## Ta7Rh24Pt9 (P-6m2), no spin
DFT (r2SCAN) results
volume: 14.6 A^3/atom

## ZnTiO3 (Imma)
DFT (r2SCAN) results
volume: 11.1 A^3/atom

## Au<sub>17</sub>InAl<sub>18</sub>S<sub>36</sub> (#38)
hybrid DFT (HSE06) results
volume: 19.6 A^3/atom

## KNaHfGeO<sub>5</sub> (#4)
r²SCAN+rVV10 results
volume: 13.9 A^3/atom

## CsSi<sub>3</sub>BP<sub>4</sub> (#11)
vdW-DF-cx results
volume: 23.1 A^3/atom

## CdCl2 (P42/mnm)
DFT (r2SCAN) results
volume: 25.4 A^3/atom
observed: CdCl2 (R-3m): volume = 24.94 Å³/atom (diffraction)

## vanadyl molybdate (#62)
DFT (r2SCAN) results
volume: 13.2 A^3/atom
observed: VMoO5 (P4/n): volume = 13.30 Å³/atom (diffraction)

## Ni<sub>2</sub>Te (#129)
DFT (r2SCAN) results
volume: 14.7 A^3/atom

## HfTi<sub>2</sub>Nb<sub>2</sub>C<sub>4</sub>As (#166)
DFT (r2SCAN) results
volume: 12.3 A^3/atom

## Cu3P (P63/mmc)
r²SCAN+rVV10 results
volume: 11.7 A^3/atom
observed: Cu3P (P63cm): volume = 12.48 Å³/atom (diffraction)

## Ta<sub>48</sub>CrSi<sub>15</sub> (#1)
DFT (r2SCAN) results
volume: 16.8 A^3/atom

## KIn4As3Se2 (P-4m2)
r²SCAN+rVV10 results
volume: 28.8 A^3/atom

## Pb<sub>2</sub>SeS (#38)
r²SCAN+rVV10 results
volume: 27.1 A^3/atom

## cubic sodium antimonide (#225)
r²SCAN+rVV10 results
volume: 25.6 A^3/atom
observed: Na3Sb (P63/mmc): volume = 29.48 Å³/atom (diffraction)

## ZnAu2O4 (I41/amd)
HSE06+D3 results
volume: 13.8 A^3/atom

## Zr<sub>10</sub>Al<sub>29</sub> (#12), spin-restricted
DFT (r2SCAN) results
volume: 17.6 A^3/atom